{"compound": "monoclinic LiZn2GaO4", "space_group": "Pc", "system": "pH: 7", "method": "a Pourbaix diagram (r2SCAN, with tabulated energies of ions and oxides)", "driving force to decompose in water at pH 7 and 1.23 V [eV per atom]": 0.14, "share of its atoms other than O and H that dissolve or leave as gas at pH 7 and 1.23 V [%]": 62, "volume of the solids with oxygen that it turns into at pH 7 and 1.23 V, over its own": 0.4}
{"compound": "rhombohedral Tb5Al4C6H2", "space_group": "R-3m", "system": "pH: 7", "method": "a Pourbaix diagram (r2SCAN, with tabulated energies of ions and oxides)", "driving force to decompose in water at pH 7 and 1.23 V [eV per atom]": 6.05, "share of its atoms other than O and H that dissolve or leave as gas at pH 7 and 1.23 V [%]": 7, "volume of the solids with oxygen that it turns into at pH 7 and 1.23 V, over its own": 2.3}